crystal & symmetry & theory & volume [Å³/atom] & observed \\
\hline
LaCuSe2 & Pmma & MACE-MPA-0 (machine-learned potential) & 27.9 & LaCuSe2 (P21/c): volume 23.06 Å³/atom (diffraction) \\